Computed values

[r2SCAN] FePdTi₂ (space group P4/mmm, no. 123) (remark: doubtful: the run may have ended in a false, metastable or unconverged electronic or spin state): average DOS within approximately ±0.2 eV of the Fermi level = 1.052 states/eV per atom, mean Fermi velocity ⟨vF⟩ = 3.344 10⁵ m/s, largest local magnetic moment (spin contribution) = 0.031 μB
[PBEsol] WC-type molybdenum monocarbide, +2% [11̄00] uniaxial strain, lateral dimensions fixed: average DOS within approximately ±0.2 eV of the Fermi level = 0.217 states/eV per atom, mean Fermi velocity ⟨vF⟩ = 5.594 10⁵ m/s, total energy per atom referenced to zero strain = 8.213 meV per atom, uniaxial normal stress (compression negative) = 12.64 GPa
[r2SCAN+D3(BJ)] As₂Se₃ (arsenic triselenide) (space group C2/m, no. 12), at a pressure of 3 GPa: computed direct gap Eg,dir = 0.735 eV; vs experimental value: As2Se3 (phase not stated) at ambient pressure: smallest direct gap 2.0 eV (single crystal, 300 K, optical absorption)
[r2SCAN+D3(BJ)] HfNb₂MoS₈ (space group Imm2, no. 44): atomic volume = 19.6 Å3/atom
[PBEsol] Mg₂Ni₂Al (space group Immm, no. 71): atomic volume = 15.1 Å3/atom
[r2SCAN] RbGaBr₆ (space group P1, no. 1): atomic volume = 39.1 Å3/atom
[r2SCAN] Ru₄CuAl₅ (space group P4/mmm, no. 123): formation enthalpy = -0.67 eV/atom
[r2SCAN] V₅MoFe₄ (space group P4/mmm, no. 123) (remark: doubtful): total magnetic moment per atom = 0.29 Bohr magnetons per atom
[PBEsol] Pt₆FeIr (space group P3̄m1, no. 164), at the lattice parameters of Rh₆FeIr: total magnetic moment per atom = 0.52 Bohr magnetons per atom
[r2SCAN] Cu₂NbVO₆ (space group R3, no. 146), uniaxial strain ε = -4.5% along [0001] (remark: doubtful): directionally averaged hole effective mass (harmonic mean) = 2.984 m0
[HSE06] RaP₂O₆ (space group P3̄1m, no. 162): atomic volume = 12.1 Å3/atom
[vdW-DF] C₈H₁₈N₂O₄ (space group C2/m, no. 12), at a pressure of 4 GPa: atomic volume = 7.4 Å3/atom; vs experimental value: C8H18N2O4 (C2/m) at ambient pressure: volume 8.38 Å³/atom (298 K, diffraction)